Q: What does r2SCAN give for the (101̄0) surface of Mg₄PBr₅ (#189) (13.6 Å film)?
A: The electron affinity is 2.90 eV.

Q: What does HSE06 give for an isolated sheet of SbAs₃N₄ (remark: doubtful)?
A: The electron affinity is 2.82 eV.

Task: estimate the r2SCAN+rVV10 result for an isolated sheet of AgBP₂S₆ (#5) (1 layer).
Answer: electron affinity 4.38 eV

Q: What does HSE06 give for the Sb(Se) defect in a sheet of ordered InSe₀.₅S₀.₅ (11.1% Sb) (remark: doubtful: the step to a band edge, which was taken from another method's bands, may not hold here)?
A: The electron affinity is 5.58 eV.

Task: estimate the PBEsol result for the (110) surface of ordered Sc₀.₈In₀.₂N (#139) (9.0 Å film).
Answer: electron affinity 3.08 eV

Task: estimate the LAK result for the (112̄0) surface of ordered GaAs₀.₅Sb₀.₅ (#156) (10.6 Å film).
Answer: electron affinity 3.88 eV

Task: estimate the PBEsol result for the (010) surface of Ga₃PAs₂ (#44) (17.8 Å film).
Answer: electron affinity 4.16 eV

Q: What does HSE06+D3(BJ) give for the (100) surface of Sc₂S₂Se (#119) (5.7 Å film) (remark: doubtful: the run may have ended in a false, metastable or unconverged electronic or spin state)?
A: The electron affinity is 5.21 eV.

Q: What does PBE give for the (112̄0) surface of wurtzite AlP (15.5 Å film)?
A: The electron affinity is 3.80 eV.

Task: estimate the PBEsol result for the (110) surface of Pb₃S₂Se (#139) (6.0 Å film).
Answer: electron affinity 3.03 eV

Q: What does PBE give for the (101̄0) surface of ordered Mg₀.₅Zn₀.₅O (#166) (5.3 Å film)?
A: The electron affinity is 3.81 eV.

Q: What does HSE06 give for the (010) surface of KScBr4 (Cmmm) (21.2 Å film)?
A: The electron affinity is 3.83 eV.

Task: estimate the HSE06@PBE result for the (100) surface of rutile-type SiO₂ (4.2 Å film).
Answer: electron affinity 3.62 eV
In the lab, SiO2 (phase not stated) shows an electron affinity of 0.9 eV.

Q: What does r2SCAN give for the (010) surface of ordered In₀.₅Ga₀.₅P₀.₅As₀.₅ (#8) (10.3 Å film)?
A: The electron affinity is 3.79 eV.

Task: estimate the PBE result for Ti substituting for V (site 2 of 2) in a sheet of V2MoO8 (1 in 6) (remark: doubtful).
Answer: electron affinity 8.35 eV

Q: What does r2SCAN give for the (010) surface of TaVO₅ (#11) (7.4 Å film)?
A: The electron affinity is 4.99 eV.

Task: estimate the HSE03 result for a sheet of Sc6Se3Te4S2 (remark: doubtful).
Answer: electron affinity 4.53 eV

Task: estimate the rev-vdW-DF2 result for an isolated sheet of orthorhombic GeSe (2 layers).
Answer: electron affinity 3.70 eV
In experiments on GeSe (Pnma), the electron affinity is 4.27 eV (ionisation energy less the band gap).

Task: estimate the r2SCAN+D3(BJ) result for an isolated sheet of α-HgI₂ (#137) (5 layers).
Answer: electron affinity 4.66 eV

Q: What does PBE+D3(BJ) give for a sheet of gamma-InSe (R3m) (3 layers)?
A: The electron affinity is 4.70 eV.
In the lab, InSe (layered, R3m) shows an electron affinity of 4.45 eV (few layers).

Task: estimate the LDA result for an isolated sheet of beta-ZrNCl (2 layers).
Answer: electron affinity 5.02 eV

Q: What does optB88-vdW give for an isolated sheet of 1T-PtSe₂ (#164) (1 layer)?
A: The electron affinity is 4.46 eV.

Q: What does HSE06@PBE give for the (110) surface of zinc-blende GaN (9.5 Å film)?
A: The electron affinity is 3.84 eV.
In experiments on GaN (P63mc), the electron affinity is 4.1 eV (n-type).

Task: estimate the PBE0@PBE result for the (010) surface of ordered In₀.₅Ga₀.₅N (#26) (17.5 Å film).
Answer: electron affinity 4.16 eV

Task: estimate the HSE06@PBE result for the (112̄0) surface of ordered Sn₀.₅Si₀.₅C (#160) (5.0 Å film).
Answer: electron affinity 4.41 eV

Q: What does PBE0@PBE give for the (11-20) surface of BiSb (R3m) (11.2 Å film) (remark: doubtful: the step to a band edge, which was taken from another method's bands, may not hold here)?
A: The electron affinity is 3.96 eV.

Q: What does HSE06@PBE give for the (001) surface of rock-salt CaSe (Fm-3m) (14.7 Å film)?
A: The electron affinity is 2.04 eV.
As measured, CaSe (Fm-3m) has an electron affinity of 2.32 eV (temperature dependence of conductivity and thermionic emission).

Task: estimate the HSE06@PBE result for the (010) surface of ordered Mg₀.₂₅Cd₀.₂₅Zn₀.₅O (#8) (6.8 Å film).
Answer: electron affinity 4.27 eV

Task: estimate the PBE result for the (0001) surface of β-Sn₃N₄ (8.6 Å film).
Answer: electron affinity 5.76 eV

Task: estimate the WC result for an isolated sheet of Sb₂Se₂Te (under -1.5% of biaxial strain in its plane) (remark: doubtful).
Answer: electron affinity 4.71 eV

Task: estimate the HSE03 result for the (001) surface of rock-salt AgCl (8.2 Å film).
Answer: electron affinity 3.82 eV
In experiments on AgCl (Fm-3m), the electron affinity is 3 eV.

Q: What does PBE+rVV10L give for the (110) surface of ordered Ba₀.₅Sr₀.₅O (#123) (13.6 Å film)?
A: The electron affinity is 1.28 eV.